We ran MACE-MPA-0 (machine-learned potential) on Zr6PtCu in Pm-3 and found that its heat of formation is -0.3 eV atom⁻¹.
When MgHfN2 in R-3m is calculated with SevenNet-l3i5 (machine-learned potential), the lowest zone-centre optic mode frequency (negative when imaginary) is 157.8 cm-1.
We ran r2SCAN meta-GGA on Hf4RhIn in P4/mmm (-2.4% biaxial strain in the (001) plane) (remark: without LO-TO splitting) and found that its top zone-centre optical mode is 169 cm-1.
Measurements on unstrained TiGe2 (Fddd) find a volume of 15.97 Å³/atom (diffraction). When C54 TiGe2 in Fddd (-0.5% biaxial strain in the (001) plane) is calculated with optB86b-vdW, the volume per atom is 16 Å^3/atom.
We ran r2SCAN+D3(BJ) on Bi6WO12 in R-3 (+3% shear, axes [1-100] and [11-20]) and found that its ε_∞ (isotropic average) is 6.023 and its isotropically averaged refractive index n(λ → ∞) is 2.454.
When Ca2HgF6 in Immm is calculated with DFT (PBEsol), the volume per atom is 14 Å^3/atom.
When VPt in P4/mmm ((100) biaxial strain, ε = +4.5%) is calculated with DFT-LDA (remark: without LO-TO splitting), the top zone-centre optical mode is 170 cm-1.
When MgPb2Zn2Se5 in I-4m2 is calculated with optB88-vdW, the computed min. direct gap is 1.077 eV.
We ran DFT (PBEsol) on Ta3NbW4 in P4/mmm and found that its ρ(300 K) is 6 μΩ·cm.
When ZrOSe in P4/nmm is calculated with DFT (PBEsol), the lowest zone-centre optic mode frequency (negative when imaginary) is 148.0 cm-1, the average κ_L at 300 K is 14.99 W/(m·K), the κ_L perpendicular to c at 300 K is 16.41 W/(m·K), the lattice contribution to the c-axis thermal conductivity at 300 K is 12.16 W/(m·K) and the direction-averaged lattice contribution to the thermal conductivity at 300 K with every element isotopically pure is 16.23 W/(m·K).
When NaGeAs in P3m1 is calculated with SCAN+rVV10, the directional harmonic mean hole mass ⟨1/m_h*⟩⁻¹ is 0.386 mₑ.
When CdY2Ag in P4/mmm ((001) biaxial strain, ε = +2.4%) is calculated with DFT (PBEsol) (remark: doubtful: differences from other cells or methods may come from unequal k-meshes, smearings or other settings), the lowest zone-centre optic mode frequency (negative when imaginary) is 73.94 cm-1.
When Pb2Zn4S5Se in R3m is calculated with DFT (PBEsol), the directional harmonic mean hole mass ⟨1/m_h*⟩⁻¹ is 0.504 mₑ.
When Pb2SeTe in P4/nmm (+2.4% biaxial strain in the (001) plane, other dimensions held) is calculated with r2SCAN+rVV10, the avg. in-plane stress (+ = tension) is 2.825 GPa.
We ran HSE06 hybrid DFT on Na2LiAs in P6_3/mmc and found that its heat of formation is -0.6 eV atom⁻¹.
We ran DFT (PBEsol) on ZrSn6 in Fm-3m and found that its heat of formation is -0.1 eV atom⁻¹.